First-principles data

compound  space group  case  method  remark  result  experiment
ordered Ga0.5Al0.5N  Pmc21  Be replacing Al  the study of a defect (r2SCAN, against HSE06's band edges, with one trapped carrier's self-interaction removed)  -  dopant's formation energy in mid-gap 1.23 eV  -
CsYCu2OI4  C2/m  -  r2SCAN meta-GGA  -  density 4.96 g/cm³; energy above competing phases 11 meV/atom; cohesive energy 3.76 eV/atom; states at Fermi level 0.00 per eV per atom  -
MnPd5Cd4  P4/mmm  -  r2SCAN meta-GGA  -  shear modulus 50 GPa; Young's modulus 132 GPa  -
CrTi17O36  Cm  element: O  r2SCAN+U  -  energy of a vacancy of O in a face 2.95 eV  -
CsScS2  P3121  -  r2SCAN meta-GGA  -  calculated band gap 2.95 eV  -
YTh2  P6/mmm  (10-11) slab  r2SCAN meta-GGA  -  surface energy 1.19 J/m2  -
Cs2S8O25  P-1  -  r2SCAN+rVV10  -  mean surface energy of the equilibrium shape 0.14 J/m²; share of the equilibrium shape on its main form of face 27 %; flatness of the equilibrium shape 1.14; elongation of the equilibrium shape 1.35; sphericity of the equilibrium shape 0.85; formation energy of a 5 nm particle -1.369 eV per atom  -
Y5Rh4Ge10  P4/mbm  -  r2SCAN meta-GGA  -  bulk modulus 116 GPa  -
Ta5Nb3O20  C2/m  (001) surface  r2SCAN meta-GGA  -  surface energy 0.65 J/m2  -
BaPtAl  R-3m  (0001) slab  r2SCAN+rVV10  -  surface energy 0.29 J/m2  -
NaTa4Ni20Cu4Te4  P4/mmm  -  r2SCAN meta-GGA  -  calculated band gap 0.00 eV  -
V2W4O17  P1  -  r2SCAN meta-GGA  -  formation energy -2.34 eV/atom  -
dolomite-type SrSn(BO3)2  R-3  -  r2SCAN meta-GGA  -  volume 11.9 Å³/atom  volume = 11.82 Å³/atom (diffraction)
Ge7V3O20  Cmmm  -  r2SCAN+U  -  energy above competing phases 1 meV/atom  -
InP (indium(III) phosphide)  P42/mnm  -  r2SCAN+rVV10  -  density 4.51 g/cm³; energy above competing phases 79 meV/atom; cohesive energy 3.37 eV/atom  InP (F-43m): cohesive energy = 3.48 eV per atom; InP (zincblende, F-43m): density = 4.78 g/cm³
Zn15PtSn8O32  C2/m  -  r2SCANh  -  calculated band gap 1.16 eV  -
LaF3 (lanthanum trifluoride)  Pnma  -  HSE06 hybrid DFT  -  calculated band gap 9.74 eV  LaF3 (P-3c1): band gap = 11.2 eV (at an unstated temperature)
Ca4Ga6O12(O2)  R3m  -  HSE06 hybrid DFT  -  volume 15.6 Å³/atom  -
Y2Re3Ir  R-3m  (01-12) slab  r2SCAN meta-GGA  -  work function 3.82 eV  -
K2Ti(OH)6  R-3  -  r2SCAN+rVV10  -  bulk modulus 46 GPa  -
Nd2NiO4  Immm  ion: O, by: vacancy, directions: 3  r2SCAN+U (on a learned potential's structures, which DFT didn't relax again where its forces were small, with any size correction from that potential's own relaxations)  here with no correction for the supercell's size  migration barrier for O by vacancies in all three directions 1.44 eV  -
Ca4Al6O13 (C4A3)  I-43m  -  HSEsol  -  formation energy -3.19 eV/atom  -
ZnGaPS  R3m  -  HSE06+D3  -  calculated least direct gap 2.95 eV; calculated band gap with spin-orbit coupling 2.76 eV; density 4.21 g/cm³; energy above competing phases 29 meV/atom  -
TiCoGe2  Pbam  -  r2SCAN meta-GGA  -  shear modulus 86 GPa; Young's modulus 217 GPa  -